Calculated properties

Calculations on MnPdO4 (P-1) with r2SCAN yield a maximum site-projected spin moment of 2.520 μB.
With HSE06, we obtain for the (100) surface of Co2Ge3O8 (C2/m) (9.5 Å film) a maximum site-projected spin moment of 2.661 μB.
With r2SCAN, we obtain for Na2US3 (C2/m) a maximum site-projected spin moment of 2.094 μB.
With rSCAN, we obtain for Rb2MgMnF6 (P4/mmm) (remark: not the ground state) a maximum site-projected spin moment of 4.614 μB.
With HSE06, we obtain for the (112̄0) surface plane of cobalt copper oxide (CoCuO₃) (R3̄) (film 7.2 angstroms in thickness) a maximum site-projected spin moment of 1.258 μB.
Calculations on magnesium cobalt copper oxide (Mg₂CoCu₃O₆) (Pm) with HSE06 yield a maximum site-projected spin moment of 2.633 μB.
With optPBE-vdW, we obtain for the (110) surface of MnAlSi (I4mm) (10.6 Å film) a maximum site-projected spin moment of 1.956 μB.
With r2SCAN, we obtain for Fe substituting for Ru in PdRuF6 (R-3) (1 in 4) a maximum site-projected spin moment of 4.090 μB.
Calculations on barium nickel oxide (Ba₃NiO₄) (R3̄c) with HSE06 yield a maximum site-projected spin moment of 1.418 μB.
With r2SCAN, we obtain for a sheet of silver ruthenium bromide (Ag₂RuBr₆) a maximum site-projected spin moment of 1.220 μB.
With revPBE0, we obtain for a neutral vacant O site (Va_O) (site 3 of 8) in scandium aluminum niobium oxide (ScAlNb₂O₈) (Cm) (cell size N_atoms = 36) (remark: doubtful: the result may have an error that comes from the set-up or the analysis) a maximum site-projected spin moment of 0.636 μB.
With LDA+U, we obtain for H₄MnO₂Cl₂ (C2/m) (remark: not the ground state) a maximum site-projected spin moment of 4.169 μB.
Calculations on the (100) surface plane of calcium manganese fluoride (CaMnF₆) (C2/m) (film 11.7 angstroms in thickness) with optPBE-vdW yield a maximum site-projected spin moment of 2.661 μB.
With LDA, we obtain for the (010) surface plane of lead iron bismuth oxide (Pb₂FeBiO₆) (C2/m) (film 8.5 angstroms in thickness) (remark: not the ground state) a maximum site-projected spin moment of 3.787 μB.
Calculations on potassium manganese fluoride (KMnF₃) (I4/mcm) with r2SCAN (remark: not the ground state) yield a maximum site-projected spin moment of 4.622 μB. In experiments on KMnF3 (Pnma), the ordered moment is 4.8 μB (for Mn, give or take 0.2, at 10 K, by neutron diffraction, on a powder).
With HISS, we obtain for barium iridium copper oxide (Ba₂IrCuO₆) (I4/m) (remark: not the ground state) a maximum site-projected spin moment of 1.531 μB.